Y₂FeCo₃ (space group P6₃/mmc, no. 194) / HSE06 / calculated band gap: 0.00 eV
Ta₂NbRu₂Cu (space group P4mm, no. 99), (110) facet, 6.4 Å thin film / PBEsol / calculated band gap: 0.00 eV
CoPt, (101̄0)-oriented film, around 9 Å in thickness / PBEsol+DMFT / calculated band gap: 0.00 eV
EuZn₂Sn₂ (space group P4/nmm, no. 129), (100) facet, 6.8 Å thin film / HSE06 / calculated band gap: 0.00 eV
In2GaAlS6 (space group C2/c) / HSE06 / calculated band gap: 2.31 eV
Sc5AsSe4 (space group Immm), (100) surface, 5.7 Å film / r2SCAN / calculated band gap: 0.00 eV
Ti2Pd3 (space group Cmcm), (110) surface, 8.9 Å film / PBEsol / calculated band gap: 0.00 eV
FeCo₅ (space group P6̄2m, no. 189), (101̄0) facet, 14.8 Å thin film / HSE06 / calculated band gap: 0.00 eV
Cd5S2Te3 (space group Imm2), (100) surface, 4.4 Å film / r2SCAN / calculated band gap: 2.47 eV
Y₅PtZn₄ (space group P4/mmm, no. 123) / HSE06 / calculated band gap: 0.00 eV
Sc₂AgGa (space group P4/mmm, no. 123), (110) facet, 11.7 Å thin film / HSE06 / calculated band gap: 0.00 eV
TaAuAg (space group P4/nmm, no. 129), (110) facet, 8.1 Å thin film / PBEsol / calculated band gap: 0.00 eV
VSnS₄ (space group P2₁/c, no. 14) / vdW-DF-cx / calculated band gap: 0.00 eV
BaSr₄Ca₈ (space group C2/m, no. 12), (110) facet, 15.5 Å thin film / HISS / calculated band gap: 0.00 eV
C14 Mg₂Lu (space group P6₃/mmc, no. 194), (101̄0) facet, 5.1 Å thin film / HSE06 / calculated band gap: 0.00 eV
AlSnS₂ (space group R3̄m, no. 166), (112̄0) facet, 3.5 Å thin film / HISS / calculated band gap: 0.00 eV
RbTl₂ClBr₂ (space group Cm, no. 8) / DD-PBE0 / calculated band gap: 4.62 eV
Na₃VBr₆ (space group C2, no. 5), (100) facet, 6.7 Å thin film / r2SCAN (remark: doubtful: the cells may differ in a second way, such as a distortion that only some of them made, so their differences needn't come from the stated change) / calculated band gap: 0.95 eV
RbK₂NbO₄ (space group I4̄2m, no. 121), (100) facet, 14.8 Å thin film / HISS / calculated band gap: 4.97 eV
ZrInSn (space group Cmcm, no. 63), (001) facet, 4.2 Å thin film / HSE06 / calculated band gap: 0.00 eV
Tl₂CrF₆ (space group P3̄m1, no. 164), (101̄1) facet, 10.4 Å thin film / PBEsol+DMFT / calculated band gap: 0.00 eV
ScSeS (space group C2/m, no. 12) / HSEsol / calculated band gap: 0.85 eV
tetragonal BaMoO₄, (001) facet, 9.5 Å thin film / r2SCAN / calculated band gap: 4.41 eV [measured: bulk BaMoO4 (scheelite, I41/a): optical gap = 4.3 eV (powder, solid-state synthesis at 900 C, crystallite size 154 nm, UV-Vis absorption)]
Tl₂LiAgIBrCl₂ (space group Pmm2, no. 25) / HSE06 / calculated band gap: 2.83 eV
Zr3Pd5 (space group P4/mmm), (110) surface, 4.9 Å film / HSE06 / calculated band gap: 0.00 eV
Li2BaCaP2 (space group P-3m1) / SCAN+rVV10 / calculated band gap: 1.06 eV
LaPtGeSi (space group P2₁/m, no. 11), (110) facet, 9.0 Å thin film / HSE06 / calculated band gap: 0.00 eV
GeHfO₃ (space group R3m, no. 160) / rev-vdW-DF2 / calculated band gap: 3.61 eV
V₅Sn (space group Cmmm, no. 65) / OFR2 / calculated band gap: 0.00 eV
ZrTiO₄ (space group P2₁, no. 4) / SCAN / calculated band gap: 3.02 eV [measured: ZrTiO4 (alloy, Pbcn): band gap = 3.65 eV (diffuse reflectance at room temperature)]
matlockite-type TbOCl, (100) facet, 3.9 Å thin film / HSE06 / calculated band gap: 5.56 eV
SrSeO₃ (space group P2₁/m, no. 11) / TASK / calculated band gap: 4.81 eV